{"formula": "SbWAs₃", "sg": "R3̄c, rhombohedral", "xc": "PET-MAD-S 1.6 (machine-learned potential)", "remark": "without LO-TO splitting", "highest zone-center phonon [cm-1]": 274}
{"formula": "GaB2N2P", "sg": "P3m1", "xc": "DFT-LDA", "remark": "without LO-TO splitting", "highest zone-center phonon [cm-1]": 1111}
{"formula": "In₃Ga₂P₃As₂", "sg": "R3m, rhombohedral", "case": "2 GPa", "xc": "SevenNet-0 (machine-learned potential)", "remark": "without LO-TO splitting", "highest zone-center phonon [cm-1]": 333}
{"formula": "Cu₂MnGaTe₄", "sg": "I4̄, tetragonal", "xc": "PET-OMat-S (machine-learned potential)", "remark": "without LO-TO splitting", "highest zone-center phonon [cm-1]": 202}
{"formula": "TiHfCN", "sg": "P4/mmm", "case": "+1% biaxial strain in the (001) plane", "xc": "GGA-PBEsol", "remark": "without LO-TO splitting", "highest zone-center phonon [cm-1]": 651}
{"formula": "Pd₃NiGe₂Si₂", "sg": "Pm, monoclinic", "xc": "PET-OMat-S (machine-learned potential)", "remark": "without LO-TO splitting", "highest zone-center phonon [cm-1]": 369}
{"formula": "cubic CsHgCl₃", "case": "under uniaxial strain of +1.5% in the [110] direction", "xc": "MACE-MPA-0 (machine-learned potential)", "remark": "without LO-TO splitting", "highest zone-center phonon [cm-1]": 192}
{"formula": "AlCu", "sg": "P6̄m2, hexagonal", "case": "+2.4% biaxial strain parallel to (0001), zero out-of-plane strain", "xc": "DFT-LDA", "remark": "without LO-TO splitting", "highest zone-center phonon [cm-1]": 299}
{"formula": "Cd₈Se₇Te", "sg": "C2/m, monoclinic", "xc": "PET-OMAD-S (machine-learned potential)", "remark": "without LO-TO splitting", "highest zone-center phonon [cm-1]": 158}
{"formula": "In₂NAs", "sg": "Pmn2₁, orthorhombic", "case": "(001)-plane biaxial strain: +1.2%", "xc": "GGA-PBE", "remark": "without LO-TO splitting", "highest zone-center phonon [cm-1]": 456}
{"formula": "CuFeTa₂O₇", "sg": "C2, monoclinic", "xc": "MACE-MPA-0 (machine-learned potential)", "remark": "without LO-TO splitting", "highest zone-center phonon [cm-1]": 812}
{"formula": "alpha-SnO", "sg": "P4/nmm", "case": "-1.6% biaxial strain in the (100) plane", "xc": "DFT-LDA", "remark": "without LO-TO splitting", "highest zone-center phonon [cm-1]": 475}
{"formula": "B1 rubidium fluoride", "measured": "highest zone-centre phonon = 156 cm⁻¹ (far-infrared reflection)", "xc": "DFT-LDA", "remark": "without LO-TO splitting", "highest zone-center phonon [cm-1]": 173}
{"formula": "CoPdNi₂Si₂Ge₂", "sg": "Pm, monoclinic", "xc": "PET-OMat-S (machine-learned potential)", "remark": "without LO-TO splitting", "highest zone-center phonon [cm-1]": 369}
{"formula": "Al₃NP₂", "sg": "P3m1, trigonal", "xc": "r²SCAN", "remark": "without LO-TO splitting", "highest zone-center phonon [cm-1]": 692}
{"formula": "GaAlPSb", "sg": "P3m1, trigonal", "case": "[11̄00], [0001] shear strain component = +2.25%", "xc": "MACE-MPA-0 (machine-learned potential)", "remark": "without LO-TO splitting", "highest zone-center phonon [cm-1]": 407}
{"formula": "HgBe₂STe₂", "sg": "P3m1, trigonal", "xc": "GGA-PBE", "remark": "without LO-TO splitting", "highest zone-center phonon [cm-1]": 571}
{"formula": "CaF2-type nickel disilicide", "xc": "PET-OMAD-S (machine-learned potential)", "remark": "without LO-TO splitting", "highest zone-center phonon [cm-1]": 315}
{"formula": "Pb₃C₂Ge", "sg": "Cmc2₁, orthorhombic", "xc": "PET-OMAD-S (machine-learned potential)", "remark": "without LO-TO splitting", "highest zone-center phonon [cm-1]": 518}
{"formula": "Na₂PbClF₆", "sg": "Fm3̄m, cubic", "xc": "GGA-PBEsol", "remark": "without LO-TO splitting", "highest zone-center phonon [cm-1]": 451}
{"formula": "Pd4GeSi", "sg": "P-6", "xc": "MACE-MPA-0 (machine-learned potential)", "remark": "without LO-TO splitting", "highest zone-center phonon [cm-1]": 384}
{"formula": "PdCuSn₈", "sg": "C222, orthorhombic", "xc": "revPBE", "remark": "without LO-TO splitting", "highest zone-center phonon [cm-1]": 156}
{"formula": "MnFe₃", "sg": "R3̄m, rhombohedral", "xc": "MEAM (force field)", "remark": "without LO-TO splitting", "highest zone-center phonon [cm-1]": 277}
{"formula": "rhombohedral cesium germanium iodide", "case": "(112̄0)-plane biaxial strain: +1%", "xc": "r²SCAN", "remark": "without LO-TO splitting", "highest zone-center phonon [cm-1]": 161}